Computed values

formula & space group & system & theory & remark & result & experiment \\
\hline
Cu3In & I4/mmm & - & DFT-PBEsol & - & resistivity times mean free path, ρλ (in the basal plane) 7.366 10⁻¹⁶ Ω m²; resistivity times mean free path, ρλ (along c) 7.450 10⁻¹⁶ Ω m² & - \\
zinc fluorotitanate & No. 225 & under biaxial strain of +3% in the (001) plane & HSE06+BSE & - & binding energy of the lowest direct exciton 2.929 eV; energy of the lowest bright exciton 4.564 eV; refractive index at 589 nm with excitons 1.604 & - \\
CoNi7 & No. 225 & in the CoIr7 lattice & HISS & - & magnetic moment 1.18 μB per atom & - \\
CdZn4S3Se2 & R3m & on the lattice of MgZn4S3Se2 & DFT-HSE06 & - & calculated smallest direct gap 2.403 eV & - \\
D019 Mg3Y & P63/mmc & - & DFT-PBEsol & - & calculated band gap 0.00 eV & - \\
InAl3N4 & Amm2 & -2.4% uniaxial strain along [100], other dimensions held & DFT-PBEsol & - & calculated smallest direct gap 1.880 eV & - \\
FeZr2 & I4/mcm & - & PBEsol+DMFT & - & largest lasting moment of a d shell in the paramagnet 0.207 μB; largest instantaneous moment of a d shell 1.749 μB; mass enhancement of the quasiparticles 1.163 & - \\
LiBa2TiO6 & Fm-3m & - & MACE-MPA-0 (machine-learned potential) & - & lowest optical phonon at the zone centre (negative if imaginary) -55.77 cm⁻¹ & - \\
CaPdAg4 & No. 216 & under biaxial strain of +0.5% in the (111) plane & DFT-PBEsol & - & calculated band gap 0.00 eV & - \\
BaY2O4 & Fd-3m & - & PET-OMat-S (machine-learned potential) & - & lowest optical phonon at the zone centre (negative if imaginary) 59.88 cm⁻¹ & - \\
YPdAl5 & No. 123 & - & BLYP & - & density of states within about 0.2 eV of the Fermi level 0.342 states/eV per atom & - \\
CsLaO2 & No. 166 & - & SG4 & - & hole mass (harmonic mean over directions) 1.079 m_e & - \\
Ba3Cu2Cd2As4 & No. 164 & - & MVS & - & hole mass (harmonic mean over directions) 0.221 m_e & - \\
Zr4Ta4HgAu3 & I4mm & - & r2SCAN+D3(BJ)-ATM & - & volume 19.3 Å³ per atom & - \\
Ni3Si2 & No. 166 & - & DFT-r2SCAN & - & density 6.439 g/cm³; mean distance to the nearest neighbour 2.311 Å; lattice constant a 4.814 Å; lattice constant c 17.91 Å; mean distance from the Ni site to its 11 nearest neighbours 2.437 Å & Ni3Si2 (orthorhombic, Cmc21): density 6.75 g/cm³ \\
cobalt monoboride & No. 63 & applied [010]–[100] shear of +1.12% & DFT-r2SCAN & - & mean distance to the nearest neighbour 1.943 Å; shortest distance from B to its first shell of neighbours 1.834 Å; longest distance from B to its first shell of neighbours 2.126 Å & - \\
MnRuRhGe & F-43m & - & DFT-HSE06 & - & volume 13.6 Å³ per atom & - \\
Sr2CdTeO6 & No. 225 & - & DFT-PBEsol & - & shear modulus (Hill average) 46.25 GPa; Young's modulus (Hill average) 124.1 GPa; elastic constant C11 240.6 GPa; elastic constant C12 75.55 GPa; elastic constant C44 30.74 GPa & - \\
zirconium(IV) selenide & No. 166 & under biaxial strain of -0.75% in the (0001) plane & HSEsol & - & calculated smallest direct gap 1.762 eV & unstrained ZrSe2 (P-3m1): smallest direct gap 1.61 eV \\
BaMg4Ga2Si & No. 123 & - & DFT-HSE06 & - & formation energy -0.28 eV per atom & - \\
MgZrIrTl & No. 216 & - & CAM-B3LYP & - & lowest optical phonon at the zone centre (negative if imaginary) 123.2 cm⁻¹ & - \\
YCu4Zn2 & No. 139 & under biaxial strain of +2.25% in the (001) plane & SevenNet-0 (machine-learned potential) & without LO-TO splitting & highest zone-center phonon 252 cm⁻¹ & - \\
CuAu-type copper indium disulfide & - & under biaxial strain of +3% in the (110) plane & BEEF-vdW & - & energy relative to the unstrained cell 7.259 meV/atom; mean in-plane stress, positive in tension 1.752 GPa & - \\
TaIr3Al2 & No. 123 & - & DFT (LDA) & - & volume 13.8 Å³ per atom & - \\
Cd2HgMgS4 & No. 160 & - & PET-OMat-S (machine-learned potential) & - & bulk modulus 53 GPa & - \\
LuIn2AuO6 & No. 2 & - & DFT-r2SCAN & without LO-TO splitting & highest zone-center phonon 650 cm⁻¹ & - \\
Cu2MnGeSe3Te & No. 8 & - & DFT-r2SCAN & - & formation energy -0.39 eV per atom & - \\
potassium dioxodithiomolybdate & No. 15 & - & DFT-r2SCAN & - & volume 23.4 Å³ per atom & - \\
MnFe2Si & No. 225 & ε_[001] = +1.5%, uniaxial & DFT-HSE06 & doubtful & lowest optical phonon at the zone centre (negative if imaginary) -408.1 cm⁻¹ & - \\
Ti2Si & No. 71 & in the Ti2Ga lattice & DFT-r2SCAN & - & mean distance to the nearest neighbour 2.749 Å; mean distance from the Si site to its 12 nearest neighbours 2.837 Å & - \\
ordered Hf0.5Zr0.5O2 & No. 115 & at a pressure of 2.5 GPa & DFT-r2SCAN & - & change in volume -1.250 % & - \\
hexagonal MnCoGe & P63/mmc & - & DFT-r2SCAN & - & volume 12.7 Å³ per atom & - \\